AlInV2O8 (space group C2/m); r2SCAN; E_form: -2.60 eV atom⁻¹
CaCdCl2O2Pb (space group Cm); HSE06; calculated energy gap: 4.04 eV
S2SeSi2 (space group Cc); revPBE0; calculated min. direct gap: 3.664 eV
FeNi2RuY4 (space group I4/mmm), (110)-plane biaxial strain: -0.75%; PBEsol; frequency of the lowest Γ-point optical mode (negative values denote imaginary frequencies): 86.65 1/cm
Pb3CdTe4 (space group Pmmm), +2% biaxial strain in the (001) plane, other dimensions held; HSE06; calculated energy gap: 0.21 eV
Ge4Pb3Si (space group R3m); PBEsol; cell volume per atom: 27.3 Å3/atom
Ni2PtAg3Bi6 (space group R-3), -0.5% biaxial strain in the (0001) plane; PBEsol; D(E) averaged from about 0.4 eV below to about 0.4 eV above E_F: 0.400 states/eV per atom; strain energy: 0.410 meV atom⁻¹; average in-plane stress (tensile positive): -0.640 GPa
MgSc2Se4 (space group R3m); LDA; calculated min. direct gap: 1.305 eV [observed: MgSc2Se4 (Fd-3m): optical gap = 2.3 eV (a weak edge, below a stronger one near 2.8 eV, at 295 K, from a Tauc plot of absorption, on a powder)]
TlSbS3 (space group Cmc21); optB86b-vdW; E_form: -0.27 eV atom⁻¹
MgCdZnSe3 (space group P63mc); N12-SX; calculated energy gap: 2.17 eV
BaHgSe2 (space group Amm2); PET-MAD-S 1.6 (machine-learned potential); E_form: -1.39 eV atom⁻¹
AlAs2In4P3 (space group R3m); PBEsol; electron effective mass: 0.04 m_0
Pd2AgAu (space group P2/m); r2SCAN; cell volume per atom: 16.1 Å3/atom
Na2TiCl6 (space group P-3m1); r2SCAN+SOC; E_form: -1.88 eV atom⁻¹
STeW (space group R3m), (0001) in-plane biaxial strain of -1.5%, no out-of-plane cell relaxation; r2SCAN+D3(BJ); calculated energy gap: 0.76 eV
F8KRbSb2 (space group C2); HSE06+BSE; binding energy of the first direct exciton: 1.719 eV; energy of the first bright exciton: 4.060 eV; real part of the complex refractive index at 589 nm with excitonic effects: 1.690
LiScPtSn (space group F-43m); PBEsol; frequency of the lowest Γ-point optical mode (negative values denote imaginary frequencies): 140.5 1/cm; average high-frequency dielectric constant: 17.69; static refractive index n(0) averaged over directions: 4.206; birefringence (n_e − n_o): 0.000
Hf2GaBi3 (space group P-4m2), -3% biaxial strain in the (001) plane; r2SCAN; frequency of the lowest Γ-point optical mode (negative values denote imaginary frequencies): 63.30 1/cm
BrCl5GeRb2 (space group I4mm); PET-OMAD-S (machine-learned potential); B_0: 13 GPa
BeMgSe4Zn2 (space group P3m1); PBEsol; static ε_r: 9.0
ordered MgSe0.75Te0.25 (space group Cm); PBEsol; Voigt–Reuss–Hill shear modulus: 13.34 GPa; E_VRH: 36.34 GPa; frequency of the highest optical mode at Γ in the computed cell: 302.7 1/cm; Hill-averaged Poisson ratio: 0.361; v_L (polycrystal): 4.227 km s⁻¹; aggregate shear-wave velocity V_S: 1.968 km s⁻¹
TiTaNb2 (space group Pmmm); LDA; cell volume per atom: 16.8 Å3/atom
CdHgMgS3 (space group Cm); HSE06; calculated min. direct gap: 2.137 eV
LaAg2GeSi (space group I4mm), +1.2% biaxial strain in the (001) plane; HISS; frequency of the lowest Γ-point optical mode (negative values denote imaginary frequencies): 83.87 1/cm
Ni5V (space group Cmmm); PET-OMat-S (machine-learned potential); E_form: -0.17 eV atom⁻¹
Al4As7In4P (space group R3m); PET-MAD-S 1.6 (machine-learned potential); frequency of the lowest Γ-point optical mode (negative values denote imaginary frequencies): 26.57 1/cm
TaMnRh2 (space group P4/mmm); r2SCAN (remark: doubtful: it relaxed to a cell whose proportions differ from the given one's by over 8%); net spin moment: 0.97 μB per atom
Pb3S2SnTe2 (space group P3m1), at 6 GPa; PBEsol; frequency of the lowest Γ-point optical mode (negative values denote imaginary frequencies): -26.12 1/cm
Hg2Zn3S2Se3 (space group R3m); r2SCAN+rVV10; cell volume per atom: 23.6 Å3/atom
Cd2Pb2Se3Te (space group Pm); PBEsol (remark: without LO-TO splitting); highest Γ-point phonon frequency: 174 1/cm
CdPb2Se6Sn3 (space group C2/m); PET-MAD-S 1.6 (machine-learned potential); E_form: -0.54 eV atom⁻¹
B2GeMgN4 (space group I-42m), +2.4% strain applied along the [100] axis; GW (G0W0@HSE06); calculated min. direct gap: 4.755 eV